First-principles data

orthorhombic WO$_{3}$ (Pbcn), -1% biaxial strain in the (001) plane | PBEsol | atomic volume 13.5 A^3/atom; vs experiment: unstrained WO3 (P21/c): volume = 13.24 Å³/atom (diffraction)
triclinic Mg$_{2}$Ge$_{2}$SbPAs$_{2}$ (P1) | r2SCAN | atomic volume 25.4 A^3/atom
In₂LaNaI₆ (R3) | PET-OMat-S (machine-learned potential) | atomic volume 46.8 A^3/atom
monoclinic Zn$_{2}$Hg$_{2}$SeTe$_{3}$ (Cm) | MACE-MPA-0 (machine-learned potential) | atomic volume 31.8 A^3/atom
tetragonal Mg$_{5}$CrNi$_{2}$O$_{8}$ (P4/mmm) | SevenNet-0 (machine-learned potential) | atomic volume 9.6 A^3/atom
trigonal ordered Sn$_{1.5}$Si$_{1.5}$Pb (P3m1) | MACE-MPA-0 (machine-learned potential) | atomic volume 30.7 A^3/atom
Ta3Ir2 (P4/mmm) | r2SCAN | atomic volume 16.4 A^3/atom
monoclinic Al$_{2}$Se$_{3}$S$_{2}$ (Cm) | PBEsol | atomic volume 22.2 A^3/atom
Ba2AgAu4Sb3 (P-4m2) | PBEsol | atomic volume 25.1 A^3/atom
trigonal Ca$_{3}$Ag$_{2}$Zn$_{2}$P$_{4}$ (P-3m1) | r2SCAN | atomic volume 20.3 A^3/atom
trigonal Sr$_{3}$Mg$_{2}$Li$_{2}$As$_{4}$ (P-3m1) | PBEsol | atomic volume 23.8 A^3/atom
cotunnite HfO$_{2}$ (Pnma), -1% uniaxial strain along [010] | PBEsol | atomic volume 9.6 A^3/atom; vs experiment: unstrained HfO2 (P21/c): volume = 11.53 Å³/atom (diffraction)
Ag4Cl2IBr (Aem2) | r2SCAN | atomic volume 29.5 A^3/atom
rhombohedral HgIn$_{4}$Sb$_{4}$Se (R3m) | PBEsol | atomic volume 33.6 A^3/atom
Fe4Co2PtNi3 (Amm2) | PBEsol | atomic volume 11.2 A^3/atom
ScS2 (C2/m) | HSE06 | atomic volume 19.5 A^3/atom
Hg3ZnSTeSe2 (Amm2) | HSE06 | atomic volume 28.4 A^3/atom
rhombohedral Ti$_{2}$V$_{2}$C$_{3}$ (R3m), at 6 GPa | MS0 | atomic volume 10.3 A^3/atom
Mo3Cr2 (P4/mmm) | r2SCAN | atomic volume 14.0 A^3/atom
hexagonal Hf$_{4}$Si$_{2}$GeZn (P-6m2) | mBEEF | atomic volume 19.2 A^3/atom
hcp Zn (P63/mmc) | WC | atomic volume 14.2 A^3/atom; vs experiment: volume = 15.21 Å³/atom (diffraction)
Cu2Co2Al7 (C2/m) | r2SCAN | atomic volume 13.3 A^3/atom
cubic HgCl$_{2}$ (Fm-3m) | r²SCAN+D3(BJ) | atomic volume 23.8 A^3/atom; vs experiment: HgCl2 (Pnma): volume = 27.37 Å³/atom (diffraction)
monoclinic AgTaO$_{3}$ (C2/m), at 1.5 GPa | PBEsol | atomic volume 12.8 A^3/atom; vs experiment: AgTaO3 (R3c) at ambient pressure: volume = 12.10 Å³/atom (diffraction)